Simulation summary

crystal; space group; system; functional; atomic volume [Å3/atom]; experiment
Lu9Ca2Na4CsO18; C2/m; -; DFT-r2SCAN; 15.6; -
Sc3Pb2N2; R-3m; -; r²SCAN+rVV10; 18.2; -
In3CdGeN5; P21; -; DFT-r2SCAN; 14.6; -
MnLiO4; C2/m; -; r²SCAN+rVV10; 12.5; MnLiO4 (Cmcm): volume = 12.27 Å³/atom (diffraction)
TiLu2O5; Pnma; -; DFT-HSE06; 12.8; -
Sr3Ni4Ir2As6; Immm; -; DFT-r2SCAN; 19.1; -
Cr4LiN5; P-1; -; DFT-r2SCAN; 8.6; -
Ni7Pt25; R-3m; -; DFT-r2SCAN; 14.5; -
Y2AsN; Pnma; -; DFT-r2SCAN; 20.4; -
Mn2GaO6; Pbcn; -; DFT-r2SCAN; 9.3; -
LaB2; P6/mmm; -; DFT-r2SCAN; 13.8; -
CdHg4Te5; Ima2; -; r²SCAN+rVV10; 39.2; -
AcKTe2; R-3m; -; r²SCAN+rVV10; 40.7; -
MgSe2; Pnnm; -; DFT-r2SCAN; 23.2; -
Sc2TeS2; Fdd2; -; DFT-r2SCAN; 24.1; -
KBa23Co7O40N; C2; -; r²SCAN+U; 17.1; -
AlMg2B2; Cmmm; -; DFT-r2SCAN; 12.9; -
GeTe; P-31c; -; optB86b-vdW; 29.7; GeTe (Fm-3m): volume = 26.81 Å³/atom (diffraction)
Cu2HgSiTe2Se2; C2; -; r²SCAN+rVV10; 24.8; -
Cd3Te2Br2; P-4m2; -; r²SCAN+rVV10; 33.3; -
La16CuNi7O32; P-1; -; r²SCAN+U; 13.7; -
orthorhombic GeSe; -; -; HSE06+D3; 23.2; volume = 22.91 Å³/atom (diffraction)
ZnKHTe; P63mc; -; r²SCAN+rVV10; 24.6; -
NiTi8O18; C2/m; -; DFT-r2SCAN; 11.2; -
NbLi3S4; I-43m; -; r²SCAN+rVV10; 16.9; -
AuCoFe2; P4/nmm; -; DFT-r2SCAN; 13.2; -
AlTi2Hf; I4/mmm; -; DFT-r2SCAN; 17.9; -
Pt3Mg; R-3m; -; r²SCAN+rVV10; 17.1; Pt3Mg (P4/mmm): volume = 14.00 Å³/atom (diffraction)
Zn2NiO4; P4122; -; r²SCAN+U; 10.0; -
Ta12Au6N5; C2/m; no spin; DFT-r2SCAN; 14.9; -
SrZnO2; P-4m2; -; DFT-r2SCAN; 14.0; SrZnO2 (Pnma): volume = 13.90 Å³/atom (diffraction)
MgSc2HfTe6; C2/m; -; r²SCAN+rVV10; 29.6; -